Experiment gives Ni2GeO4 (cubic, Fd-3m) at ambient pressure an ordered moment of 2.2 μB (for Ni, 4.2 K). Within HSE12s, spinel Ni2GeO4 (under 8 GPa) is found to have a largest local magnetic moment (spin contribution) of 1.784 μ_B. Within r2SCAN, intermetallic Y2InAl [Amm2, #38] (remark: doubtful) is found to have a ⟨vF⟩ of 2.919 10⁵ m/s. NbRu2CN2 [Amm2] was studied in r2SCAN, where its average volume per atom equals 10.2 Å³ per atom. intermetallic MgIrZn2 [I-4m2, #119] was studied in PBEsol, where its average volume per atom equals 14.3 Å³ per atom. Within r2SCAN, Rb2AgInCl6 double perovskite [Fm-3m] is found to have a frequency of the lowest Γ-point optical mode (negative values denote imaginary frequencies) of -40.72 cm⁻¹, a mean high-frequency relative permittivity of 3.264, a long-wavelength refractive index n∞ averaged over polarisation directions of 1.806 and a birefringence Δn (ne − no) of 0.000. Experimentally, unstrained HfB2 (P6/mmm) has a volume of 9.90 Å³/atom (diffraction). AlB2-type HfB2 [P6/mmm] (+1.5% uniaxial strain along [11-20]) was studied in rev-vdW-DF2, where its average volume per atom equals 10.0 Å³ per atom. BeLiVO4 (beryllium lithium vanadium oxide) [I-4, #82] was studied in HSE06, where its calculated direct gap Eg,dir equals 5.361 eV. Y2RuNiZn [Imm2] was studied in r2SCAN, where its formation energy from the elements equals -0.43 eV atom⁻¹. Within r2SCAN, intermetallic NbAu2 [Immm, #71] is found to have a formation energy from the elements of -0.13 eV atom⁻¹. Within PBEsol, HgIn4Sb4S [R3m] (remark: without LO-TO splitting) is found to have a maximum zone-center phonon frequency (no LO-TO splitting) of 292 cm⁻¹. Within revM11, BaY2O4 [Fd-3m] (+2.25% biaxial strain in the (110) plane) is found to have a calculated direct gap Eg,dir of 10.21 eV. Within rVV10, AlSnTe3 (aluminum tin telluride) [P-31m, #162] is found to have a frequency of the lowest Γ-point optical mode (negative values denote imaginary frequencies) of 21.00 cm⁻¹. Within PBEsol, BiInS3 [P21/m] (-1.6% biaxial strain in the (010) plane) (remark: without LO-TO splitting) is found to have a maximum zone-center phonon frequency (no LO-TO splitting) of 310 cm⁻¹. Within r2SCAN, TlCdBiCl6 [P312] is found to have a frequency of the lowest Γ-point optical mode (negative values denote imaginary frequencies) of 25.28 cm⁻¹, a mean high-frequency relative permittivity of 3.401, a long-wavelength refractive index n∞ averaged over polarisation directions of 1.844 and a birefringence Δn (ne − no) of -0.079. Experiment gives unstrained ZnSiP2 (chalcopyrite, I-42d) a band gap of 2.07 eV. chalcopyrite ZnSiP2 [I-42d, #122] ((001)-plane biaxial strain: +1.5%) was studied in PBEsol+D3(BJ), where its calculated band gap equals 1.04 eV. intermetallic HfPdCuGa2 [I-4m2, #119] was studied in LDA, where its calculated band gap equals 0.00 eV.